Computed values

According to PET-MAD-S 1.6+D3(BJ) (machine-learned potential), nevskite (bismuth monoselenide) (P-3m1, #164) (biaxially strained by +1.6% in the (0001) plane) has a volume per atom of 30 Å3/atom. Measurements on unstrained BiSe (Fm-3m) find a volume of 26.87 Å³/atom (diffraction). At the PBE+D3(BJ) level, ReMoS2Se2 (P3m1) shows a volume per atom of 18 Å3/atom. According to DFT (PBEsol), gold(III) oxide (Fdd2, #43) has a volume per atom of 13 Å3/atom. In experiments on it, the volume is 12.95 Å³/atom (diffraction). According to DFT (PBEsol), ordered CdSe0.2Te0.8 (R3m, #160) has a volume per atom of 33 Å3/atom. At the DFT (PBE) level, SnHfMn2O6 (R3, #146) shows a volume per atom of 12 Å3/atom. According to vdW-DF2, zinc silicon nitride (R-3m, #166) has a volume per atom of 9 Å3/atom. At the PBE+U level, Al9Pt2Gd2Er (Immm, #71) shows a volume per atom of 19 Å3/atom. According to rigid-ion Morse (force field), hexagonal gadolinium oxide (+1.6% strain applied along the [0001] axis) has a volume per atom of 15 Å3/atom. Measurements on unstrained Gd2O3 (Ia-3) find a volume of 15.70 Å³/atom (diffraction). At the DFT (PBEsol) level, Zn3PAs (Cmme, #67) (under an applied pressure of 8 GPa) shows a volume per atom of 17 Å3/atom. According to DFT (PBEsol), PtCs2C2 (P-3m1, #164) has a volume per atom of 28 Å3/atom. In the lab, PtCs2C2 (P-3m1) shows a volume of 28.71 Å³/atom (diffraction). According to DFT (PBEsol), CoPdOSe (R3m, #160) (-0.75% strain applied along the [0001] axis) has a volume per atom of 14 Å3/atom. At the SevenNet-l3i5 (machine-learned potential) level, Ca4PSbO (I4mm, #107) (biaxially strained by +1.6% in the (001) plane) shows a volume per atom of 25 Å3/atom. At the DFT-LDA level, B2 nickel monoaluminide shows a volume per atom of 11 Å3/atom. In experiments on NiAl (Pm-3m), the volume is 11.96 Å³/atom (diffraction). At the DFT (PBEsol) level, W3Nb3C4 (P4mm, #99) (under an applied pressure of 2.5 GPa) shows a volume per atom of 12 Å3/atom. According to DFT (PBE), η-Cu2In (P63/mmc) has a volume per atom of 16 Å3/atom. At the DFT (PBE) level, W3MoGeSi7 (Amm2) (+1.5% biaxial strain in the (010) plane) shows a volume per atom of 14 Å3/atom. According to DFT (PBEsol), Hg2CdTe3 (P3m1, #156) has a volume per atom of 35 Å3/atom. At the vdW-DF level, HfSTe (P-3m1, #164) shows a volume per atom of 29 Å3/atom. At the DFT (PBE) level, AlGaNSb (Cm, #8) shows a volume per atom of 19 Å3/atom. According to PET-OMAD-S (machine-learned potential), WNbSi4 (Amm2, #38) has a volume per atom of 14 Å3/atom. At the SevenNet-0 (machine-learned potential) level, indium (I4/mmm, #139) (remark: doubtful) shows a volume per atom of 28 Å3/atom. In the lab, it shows a volume of 26.02 Å³/atom (diffraction). At the DFT-LDA level, t-selenium (-1.5% strain applied along the [11-20] axis) (remark: doubtful: it relaxed to a cell whose proportions differ from the given one's by over 8%) shows a volume per atom of 23 Å3/atom. Experiment gives unstrained Se (P3121) a volume of 27.26 Å³/atom (diffraction). At the MACE-MPA-0 (machine-learned potential) level, CoFeB2 (P21/m, #11) shows a volume per atom of 8 Å3/atom. According to PET-OMat-S (machine-learned potential), hexagonal Ni2In (P63/mmc) (at 6 GPa) has a volume per atom of 13 Å3/atom. When Ni2In (P63/mmc) at ambient pressure is measured, the volume is 13.56 Å³/atom (diffraction).